WC-type NbN (under biaxial strain of +2% in the (11$\bar{2}$0) plane) was studied in GGA-PBEsol, where its lowest q = 0 optical phonon frequency ν$_{opt}$ (minus sign if imaginary) equals 493.6 cm^-1.
ordered Ge$_{0.25}$Si$_{0.75}$ (space group P3m1, trigonal) (under biaxial strain of -3% in the (0001) plane) was studied in PET-OMat-S (machine-learned potential), where its energy relative to the unstrained structure equals 24.96 meV/atom and its mean biaxial stress (tension positive) equals -6.537 GPa.
B33 ZrNi (space group Cmcm, orthorhombic) was studied in GGA-PBEsol, where its electron-phonon coupling constant λ equals 0.408 and its electron mean free path at 300 K equals 5.179 nm.
CaPd5 (space group P6/mmm) was studied in WC, where its E$_{f}$ equals -0.34 eV atom⁻¹.
ε-TiH$_{2}$ (space group I4/mmm, tetragonal) was studied in GGA-PBEsol, where its speed of sound (longitudinal, polycrystalline) equals 6.838 km s⁻¹, its transverse elastic wave velocity in the polycrystal equals 2.551 km s⁻¹ and its θ$_{D}$ from the mean sound velocity equals 451.6 K.
hcp Zn (space group P6$_{3}$/mmc, hexagonal) was studied in GGA-PBE, where its electronic density of states near the Fermi level (within about 0.2 eV) equals 0.195 states/eV per atom.
Within GGA-PBEsol, CdAs$_{2}$ (space group I4$_{1}$22, tetragonal) (at 1.5 gigapascals) is found to have a lowest q = 0 optical phonon frequency ν$_{opt}$ (minus sign if imaginary) of 48.00 cm^-1, an average lattice thermal conductivity at 300 K of 3.062 W/m-K, a κ$_{L}$ perpendicular to c at 300 K of 2.175 W/m-K, a lattice thermal conductivity in the c direction at 300 K of 4.836 W/m-K and an isotopically pure lattice thermal conductivity κ$_{pure}$ at 300 K, averaged over x, y and z of 3.078 W/m-K.
Within PET-MAD-S 1.6 (machine-learned potential), LiF (under biaxial strain of +2% in the (111) plane) is found to have a volume of 8.3 Å3/atom. In the lab, unstrained LiF (Fm-3m) shows a volume of 8.17 Å³/atom (diffraction).
Within AM05, zinc-blende ZnSe (space group F-43m) is found to have a volume of 23.1 Å3/atom. Measurements on it find a volume of 22.55 Å³/atom (diffraction).
Within GGA-PBEsol, defect chalcopyrite CdIn$_{2}$Se$_{4}$ is found to have a density of 5.533 g cm⁻³, a mean nearest-neighbour distance of 2.610 angstrom, a lattice parameter a of 5.848 angstrom, a c of 11.55 angstrom and an average nearest-neighbor distance at the 4-coordinate In site of 2.606 angstrom. In experiments on it, the density is 5.54 g/cm³ (β) and a = 5.81, c = 11.62 Å (β).
ordered Ta$_{0.5}$Nb$_{0.5}$W (space group P4/mmm, tetragonal) was studied in GGA-PBE, where its electronic density of states near the Fermi level (within about 0.2 eV) equals 0.705 states/eV per atom and its mean magnitude of the group velocity on the Fermi surface equals 6.544 10⁵ m/s.
Within PET-MAD-S 1.6 (machine-learned potential), rocksalt SnAs (at 3 gigapascals) is found to have a volume of 22.9 Å3/atom.
Within PW91, VNbCN (space group R3m, rhombohedral) is found to have an electronic density of states near the Fermi level (within about 0.2 eV) of 0.421 states/eV per atom and a mean magnitude of the group velocity on the Fermi surface of 4.673 10⁵ m/s.
C54 TiSi2 (space group Fddd) (+1.5% uniaxial strain along [010]) was studied in GGA-PBE, where its electronic density of states near the Fermi level (within about 0.2 eV) equals 0.378 states/eV per atom, its energy relative to the unstrained structure equals 2.773 meV/atom and its uniaxial tensile stress (negative in compression) equals 4.306 GPa.
cubic KZnF$_{3}$ was studied in HSE06@PBE, where its computed direct gap E$_{g}$,dir equals 7.829 eV.
Within GGA-PBEsol, L12 HfRh$_{3}$ is found to have a ρ(300 K) of 11.5 μΩ-cm.